Computed values

formula; symmetry; system; functional; remark; result; measured
orthorhombic Fe3Co3Pb2C2; No. 47; -; PET-OMat-S (machine-learned potential); -; volume per atom 11.9 A^3/atom; -
Ge2Si; Imm2; at 8 GPa; DFT-PBE; -; volume per atom 20.7 A^3/atom; -
monoclinic NbW3S7Se; No. 8; -; PBE+D3(BJ); -; "unit cell dimension a 24.78 angstrom; cell parameter along the b axis 3.207 angstrom; c lattice constant 5.558 angstrom; crystal density 7.310 g/cm^3; mean nearest-neighbor separation 2.422 angstrom; conventional-cell β 102.9 °"; -
tetragonal La3TiAl2O9; No. 123; -; DFT-PBE; -; magnetization M 0.05 μB/atom; -
orthorhombic ordered W0.5Mo0.5O3; No. 25; +0.75% uniaxial strain along [001]; HSE06@PBE; -; computed minimum direct energy gap 2.272 eV; -
trigonal TiSi3C4; No. 156; -; DFT-PBEsol; -; "unit cell dimension a 3.120 angstrom; c lattice constant 20.73 angstrom; crystal density 3.424 g/cm^3; mean nearest-neighbor separation 1.908 angstrom; d_min(Ti–first shell) 1.962 angstrom; maximum distance from Ti to its first-shell neighbors 2.072 angstrom"; -
orthorhombic Ga2AlAsSb2; No. 44; +4.5% shear strain between [001] and [100]; HSE06@PBE; -; computed band gap 0.00 eV; -
trigonal AlBP2; No. 156; -2% biaxial strain in the (0001) plane; PET-OMat-S (machine-learned potential); -; "strain energy per atom 7.374 meV per atom; mean in-plane stress σ∥ (positive = tensile) -3.700 GPa"; -
gallium mononitride; -; -; PET-MAD-S 1.6 (machine-learned potential); without LO-TO splitting; ω_max(Γ) 682 cm-1; highest zone-centre phonon 692 cm⁻¹ (300 K, inelastic x-ray scattering)
cubic nickel monoarsenide; No. 216; -; revPBE; -; volume per atom 19.1 A^3/atom; NiAs (P63/mmc): volume 14.07 Å³/atom (diffraction)
hexagonal Mn4CAs2; No. 189; -; DFT-PBE; -; enthalpy of formation -0.10 eV/atom; -
Li3PbGaTe4; P-43m; -; BLYP; without LO-TO splitting; ω_max(Γ) 299 cm-1; -
cubic Cs2TlBiBr6; No. 225; -1.6% biaxial strain in the (001) plane; PET-OMAD-S+D3(BJ) (machine-learned potential); -; "strain energy per atom 3.536 meV per atom; mean in-plane stress σ∥ (positive = tensile) -0.960 GPa"; -
Y2Sc5N7; Immm; +1.5% shear strain between [010] and [001]; MACE-MPA-0 (machine-learned potential); -; "strain energy per atom 1.296 meV per atom; shear stress τ 2.217 GPa"; -
trigonal ordered Ge0.25Si0.75C; No. 156; +1.5% biaxial strain in the (0001) plane; DFT-PBEsol; without LO-TO splitting; ω_max(Γ) 881 cm-1; -
monoclinic ordered Pt2Ge0.25Si0.75; No. 6; -; PET-OMat-S (machine-learned potential); -; volume per atom 15.3 A^3/atom; -